First-principles data

At the DFT-PBE level, WTiO5 in I4mm (remark: doubtful: it includes the strain energy of another functional's geometry) shows a formation energy of -2.42 eV atom⁻¹.
At the DFT-PBEsol level, SnSeN2S in I-4m2 shows a cell parameter a of 3.556 Å, a length of lattice vector c of 12.19 Å, a mass per unit volume of 5.554 g/cm³, a mean nearest-neighbour distance of 2.106 Å, a shortest S nearest-neighbour distance of 2.515 Å and a longest S–neighbour distance in the first coordination sphere of 2.515 Å.
According to DFT (LDA), CoGe2 in Cmce has a density of states N(E) averaged over approximately E_F ± 0.4 eV of 0.458 states/eV per atom.
At the DFT-PBEsol level, GaInO3 in I4/mcm (at p = 6 GPa) shows an atomic volume of 10.4 Å³/atom. In experiments on GaInO3 (P63/mmc) at ambient pressure, the volume is 11.42 Å³/atom (diffraction).